HSE06@PBE run on W4Se5Te3 (space group P3m1) finished: computed band gap = 0.91 eV
r2SCAN+rVV10 run on ScIn2N3 (space group Cmc2_1, #36), +1% uniaxial strain along [001], other dimensions held finished: computed band gap = 1.81 eV
HSE06@PBE run on Ca2BiTaO6 (space group I4/m, #87) finished: computed band gap = 3.74 eV
HSE06 run on Ge2SbBiTe5 (space group P3m1, #156) finished: computed band gap = 0.65 eV
PBE run on ScNbO4 (space group P-4m2) finished: computed band gap = 1.92 eV; vs measured: ScNbO4 (monoclinic wolframite-type, P2/c): band gap 4.8 eV (powder, UV-vis diffuse reflectance)
HSE06 run on scandium aluminate (space group R3, #146), -1.5% biaxial strain in the (0001) plane finished: computed band gap = 6.45 eV
PBE+D3 run on Sn2GeSiO8 (space group C2), -3% uniaxial strain along [100] finished: computed band gap = 2.68 eV
PBE0 run on SnSiGe2 (space group P-4m2, #115) finished: computed band gap = 1.10 eV